How well do first-principles methods describe Ti6O (P-31c)?

Lattice constant c. Calculations give 9.462 Å with r²SCAN. In the lab it is 9.48 Å (diffraction).

Volume. Calculations give 15.31 Å³/atom with SevenNet-0 (machine-learned potential), 14.79 Å³/atom with GGA-PBEsol, 15.22 Å³/atom with r²SCAN, 15.36 Å³/atom with GGA-PBE and 15.77 Å³/atom with GFN1-xTB (tight binding). Experiment gives 15.49 Å³/atom (diffraction).

Lattice constant a. Calculations give 5.109 Å with r²SCAN. In the lab it is 5.14 Å (diffraction).